Calculations on Ge2TeSe4S2 (C2) with hybrid DFT (HSE06) (remark: doubtful: it includes the strain energy of another functional's geometry) yield a formation energy of -0.1 eV per atom. With hybrid DFT (HSE06), we obtain for ZnSc4Zr (P4/mmm) (remark: doubtful: it includes the strain energy of another functional's geometry) a formation energy of -0.1 eV per atom. With hybrid DFT (HSE06), we obtain for sodium chlorostannate (Na2SnCl6) (P-31m) a formation energy of -1.4 eV per atom. With PET-OMat-S (machine-learned potential), we obtain for ordered Sc0.25Ga0.25Al0.5N (Pm) a formation energy of -1.2 eV per atom. Calculations on Zn3Al5 (Cmmm) with DFT (r2SCAN) yield a formation energy of 0.0 eV per atom. With BEEF-vdW, we obtain for YMn2Pb2 (I4/mmm) (remark: not the ground state) a formation energy of 0.2 eV per atom. Calculations on RbI2 (I4/mmm) with hybrid DFT (HSE06) yield a formation energy of -1.2 eV per atom. With N12, we obtain for PbCd2S3 (Imm2) (remark: doubtful: it includes the strain energy of another functional's geometry) a formation energy of -0.4 eV per atom. With DFT (LDA), we obtain for Ti3Sb (Pm-3m) a formation energy of -0.4 eV per atom. Calculations on NbWMoC3 (Amm2) with MS-B86bl yield a formation energy of -0.1 eV per atom. Calculations on InAl2BAs4 (P3m1) with hybrid DFT (HSE06) (remark: doubtful: it includes the strain energy of another functional's geometry) yield a formation energy of -0.2 eV per atom. Calculations on KCuSe (Cmcm) with AM05 yield a formation energy of -0.6 eV per atom. Calculations on Tl2SiSe3 (P-1) with MACE-MPA-0 (machine-learned potential) yield a formation energy of -0.5 eV per atom. Calculations on Ca2CuAuZn4Sn2 (Amm2) with N12 (remark: doubtful: it relaxed to a cell whose proportions differ from the given one's by over 8%) yield a formation energy of -0.3 eV per atom. With MS1, we obtain for Mg3TiRh4 (P4/mmm) a formation energy of -0.7 eV per atom. Calculations on Na3AlP2 (Ibam) with vdW-DF-C09 yield a formation energy of -0.5 eV per atom. Calculations on CuInAg (P2_1/m) with DFT-PBEsol yield a formation energy of 0.0 eV per atom. Calculations on NbSn3Se8 (P2/m) with r2SCAN+D3(BJ) yield a formation energy of -0.5 eV per atom. Calculations on iridium dioxide (IrO2) (P4_2/mnm) with WC (remark: doubtful: it includes the strain energy of another functional's geometry) yield a formation energy of -0.9 eV per atom. In experiments on it, the formation enthalpy is -243 kJ/mol (298 K, Barin thermochemical tables). Calculations on Ta2VGeSi5 (C2) with DFT (LDA) (remark: doubtful: it includes the strain energy of another functional's geometry) yield a formation energy of -0.5 eV per atom. Calculations on CaLaPd2As2 (P-3m1) with PET-OMat-S (machine-learned potential) yield a formation energy of -1.1 eV per atom. Calculations on CaBiO2I (Cmcm) with MS1 (remark: doubtful: it includes the strain energy of another functional's geometry) yield a formation energy of -1.9 eV per atom. With hybrid DFT (HSE06), we obtain for Nb8Ag (I4/mmm) a formation energy of 0.1 eV per atom. Calculations on K2Zn2PAs (P-6m2) with vdW-DF3-opt1 yield a formation energy of -0.5 eV per atom.